Computed values

| compound | space group | system | theory | result | measured |
|---|---|---|---|---|---|
| Ir4In5Ga3 | P-43m | Sn substituting for Ga, 1 in 6 | DFT-PBEsol | substitution energy -0.05 eV | - |
| diamond-cubic Ge | Fd-3m | - | optB88-vdW | volume 24.4 Å³/atom | volume 22.63 Å³/atom (diffraction) |